{"compound": "monoclinic ordered ScTa0.5Nb0.5O4", "space_group": "P2, #3", "method": "DFT (PBEsol)", "calculated widest DOS gap near the Fermi level EF [eV]": 3.694, "calculated HOMO-LUMO energy gap ΔEHL [eV]": 3.694}
{"compound": "trigonal CsNaPbF6", "space_group": "P312, #149", "system": "In(Pb), 16.7% In-doped", "method": "DFT-LDA", "calculated widest DOS gap near the Fermi level EF [eV]": 3.527, "calculated HOMO-LUMO energy gap ΔEHL [eV]": 0.000}
{"compound": "orthorhombic ordered Cd0.25Zn0.75S0.75Se0.25", "space_group": "Amm2, #38", "system": "V(S)^{0} (next to 1 Cd and 3 Zn), calculated in a cell of 32 atoms", "method": "HSE06 hybrid DFT", "calculated widest DOS gap near the Fermi level EF [eV]": 2.421, "calculated HOMO-LUMO energy gap ΔEHL [eV]": 2.421}
{"compound": "monoclinic WAlO4", "space_group": "C2/m, #12", "system": "In(Al), 1 in every 8 substituted", "method": "DD-PBE0", "remark": "doubtful: the cells may differ in a second way, such as a distortion that only some of them made, so their differences needn't come from the stated change", "calculated widest DOS gap near the Fermi level EF [eV]": 2.487, "calculated HOMO-LUMO energy gap ΔEHL [eV]": 2.487}
{"compound": "orthorhombic ordered Cd0.75Zn0.25Se0.5Te0.5", "space_group": "Pmm2, #25", "method": "DFT-LDA", "calculated widest DOS gap near the Fermi level EF [eV]": 0.228, "calculated HOMO-LUMO energy gap ΔEHL [eV]": 0.228}
{"compound": "Hg3Zn2Se5", "space_group": "Cm", "system": "Cd substituting for Hg (site 2 of 3), 1 in 9", "method": "HSE06 hybrid DFT", "calculated widest DOS gap near the Fermi level EF [eV]": 0.736, "calculated HOMO-LUMO energy gap ΔEHL [eV]": 0.736}
{"compound": "YSc5InN7", "space_group": "R3m", "method": "DD-PBE0", "calculated widest DOS gap near the Fermi level EF [eV]": 0.998, "calculated HOMO-LUMO energy gap ΔEHL [eV]": 0.998}
{"compound": "monoclinic Pb7S3Se4", "space_group": "C2/m, #12", "method": "B3LYP", "calculated widest DOS gap near the Fermi level EF [eV]": 1.273, "calculated HOMO-LUMO energy gap ΔEHL [eV]": 1.273}
{"compound": "monoclinic ordered In0.375Ga0.125Al0.5As", "space_group": "Pm, #6", "system": "V(As)^{0} (site 8 of 8), calculated in a cell of 32 atoms", "method": "PBEsol+D3(BJ)", "remark": "doubtful", "calculated widest DOS gap near the Fermi level EF [eV]": 0.371}
{"compound": "monoclinic Pb3Zn2S5", "space_group": "Cm, #8", "system": "Sb(S) (site 3 of 5), 1 in every 15 substituted", "method": "HLE17", "remark": "doubtful: the moment doesn't fit the electron count, so bands are partly filled on this k-mesh", "calculated widest DOS gap near the Fermi level EF [eV]": 1.378, "calculated HOMO-LUMO energy gap ΔEHL [eV]": 0.000}
{"compound": "pyrite-type GeN2", "space_group": "Pa-3", "method": "mBJ", "calculated widest DOS gap near the Fermi level EF [eV]": 3.622, "calculated HOMO-LUMO energy gap ΔEHL [eV]": 3.622}
{"compound": "ilmenite-type zinc metastannate", "space_group": "R-3, #148", "lab value": "band gap = 3.7 eV (powder, optical absorption)", "method": "evGW0@r2SCAN", "calculated widest DOS gap near the Fermi level EF [eV]": 3.739, "calculated HOMO-LUMO energy gap ΔEHL [eV]": 3.739}
{"compound": "Al5P2Sb3", "space_group": "Imm2", "system": "neutral Sb vacancy (site 2 of 2), 30-atom cell", "method": "B3LYP", "remark": "doubtful: the run may have ended in a false, metastable or unconverged electronic or spin state", "calculated widest DOS gap near the Fermi level EF [eV]": 0.817, "calculated HOMO-LUMO energy gap ΔEHL [eV]": 0.000, "total spin magnetic moment of the cell [Bohr magnetons]": 0.500, "maximum local spin moment [Bohr magnetons]": 0.069}
{"compound": "wurtzite-derived magnesium germanium nitride", "lab value": "MgGeN2 (Pna21): band gap = 4.28 eV (film, optical transmittance)", "method": "SCAN+rVV10", "calculated widest DOS gap near the Fermi level EF [eV]": 3.245, "calculated HOMO-LUMO energy gap ΔEHL [eV]": 3.245}
{"compound": "tetragonal ordered Cs0.5Rb0.5NaSe", "space_group": "P4mm, #99", "method": "AM05", "calculated widest DOS gap near the Fermi level EF [eV]": 2.021, "calculated HOMO-LUMO energy gap ΔEHL [eV]": 2.021}
{"compound": "orthorhombic ordered Ge0.25Si0.75", "space_group": "Pmmn, #59", "method": "mBEEF", "calculated widest DOS gap near the Fermi level EF [eV]": 1.006, "calculated HOMO-LUMO energy gap ΔEHL [eV]": 1.006}
{"compound": "monoclinic lanthanum tantalate", "system": "Sn(Ta), 1 in every 4 substituted", "method": "DFT (PBEsol)", "calculated widest DOS gap near the Fermi level EF [eV]": 3.657, "calculated HOMO-LUMO energy gap ΔEHL [eV]": 0.000}
{"compound": "GaAl3P3Sb", "space_group": "R3m", "system": "As substituting for P, 8.33% As", "method": "DFT-LDA", "calculated widest DOS gap near the Fermi level EF [eV]": 0.509, "calculated HOMO-LUMO energy gap ΔEHL [eV]": 0.509}
{"compound": "roquesite (copper indium sulfide)", "system": "Be(Cu), 1 in every 8 substituted", "lab value": "undoped CuInS2 (I-42d): band gap = 1.56 eV", "method": "HSE06 hybrid DFT", "calculated widest DOS gap near the Fermi level EF [eV]": 1.176, "calculated HOMO-LUMO energy gap ΔEHL [eV]": 0.000}
{"compound": "ZrI2Cl", "space_group": "Amm2", "method": "r2SCAN+D3(BJ)", "calculated widest DOS gap near the Fermi level EF [eV]": 0.739, "calculated HOMO-LUMO energy gap ΔEHL [eV]": 0.342}
{"compound": "rhombohedral K3Ag3Sb2", "space_group": "R-3m, #166", "system": "K(i)^{0}, calculated in a cell of 32 atoms", "method": "HSE06 hybrid DFT", "calculated widest DOS gap near the Fermi level EF [eV]": 1.609, "calculated HOMO-LUMO energy gap ΔEHL [eV]": 0.000}
{"compound": "CuSeO4", "space_group": "C2/c", "system": "neutral He interstitial, 36-atom cell", "method": "HSE06 hybrid DFT", "calculated widest DOS gap near the Fermi level EF [eV]": 3.887, "calculated HOMO-LUMO energy gap ΔEHL [eV]": 3.887, "total spin magnetic moment of the cell [Bohr magnetons]": 6, "maximum local spin moment [Bohr magnetons]": 0.771}
{"compound": "monoclinic Ca4LuB3O10", "space_group": "Cm, #8", "method": "r2SCAN meta-GGA", "calculated widest DOS gap near the Fermi level EF [eV]": 5.124, "calculated HOMO-LUMO energy gap ΔEHL [eV]": 5.124}
{"compound": "pseudo-hollandite TlCr5S8", "system": "V(Cr)^{0} (site 1 of 3), calculated in a cell of 28 atoms", "method": "HSE06 hybrid DFT", "remark": "not the ground state", "calculated widest DOS gap near the Fermi level EF [eV]": 0.576, "calculated HOMO-LUMO energy gap ΔEHL [eV]": 0.000, "total spin magnetic moment of the cell [Bohr magnetons]": 24, "maximum local spin moment [Bohr magnetons]": 3.096}
{"compound": "monoclinic Sr2TaN3", "space_group": "C2/c, #15", "system": "P(N) (site 1 of 4), 1 in every 12 substituted", "method": "DD-RSH-CAM", "calculated widest DOS gap near the Fermi level EF [eV]": 3.528, "calculated HOMO-LUMO energy gap ΔEHL [eV]": 3.528}
{"compound": "monoclinic Ba2SrTi3O9", "space_group": "Cm, #8", "method": "DD-RSH-CAM", "calculated widest DOS gap near the Fermi level EF [eV]": 4.476, "calculated HOMO-LUMO energy gap ΔEHL [eV]": 4.476}
{"compound": "monoclinic Ba2GeAs2", "space_group": "P2_1/c, #14", "system": "Se(As) (site 2 of 2), 1 in every 16 substituted", "method": "HSE06 hybrid DFT", "calculated widest DOS gap near the Fermi level EF [eV]": 0.484, "calculated HOMO-LUMO energy gap ΔEHL [eV]": 0.329, "total spin magnetic moment of the cell [Bohr magnetons]": 1, "maximum local spin moment [Bohr magnetons]": 0.123}
{"compound": "ilmenite-type lithium niobate", "system": "Te(Nb), 1 in every 8 substituted", "lab value": "undoped LiNbO3 (R3c): optical gap = 3.91 eV (UV absorption edge at an absorption coefficient of 20 cm-1)", "method": "DFT-LDA", "calculated widest DOS gap near the Fermi level EF [eV]": 2.301, "calculated HOMO-LUMO energy gap ΔEHL [eV]": 0.055}
{"compound": "SrPb3S4", "space_group": "Cmmm", "system": "Cl substituting for S (next to 5 Pb and 1 Sr), 1 in 16", "method": "r2SCAN+rVV10", "calculated widest DOS gap near the Fermi level EF [eV]": 0.983, "calculated HOMO-LUMO energy gap ΔEHL [eV]": 0.000}
{"compound": "monoclinic CdZn6O7", "space_group": "C2, #5", "system": "N(O) (site 1 of 4), 14.3% N-doped", "method": "HSE06 hybrid DFT", "calculated widest DOS gap near the Fermi level EF [eV]": 1.275, "calculated HOMO-LUMO energy gap ΔEHL [eV]": 1.275, "total spin magnetic moment of the cell [Bohr magnetons]": 1, "maximum local spin moment [Bohr magnetons]": 0.623}
{"compound": "MgVO3", "space_group": "Cmcm", "method": "BEEF-vdW", "remark": "doubtful", "calculated widest DOS gap near the Fermi level EF [eV]": 2.231}
{"compound": "4H-zinc sulphide", "system": "Nb(Zn) (site 2 of 2), 1 in every 16 substituted", "lab value": "undoped ZnS (4H, P63mc): band gap = 3.85 eV", "method": "HSE06 hybrid DFT", "calculated widest DOS gap near the Fermi level EF [eV]": 1.330, "calculated HOMO-LUMO energy gap ΔEHL [eV]": 0.062, "total spin magnetic moment of the cell [Bohr magnetons]": 3, "maximum local spin moment [Bohr magnetons]": 1.671}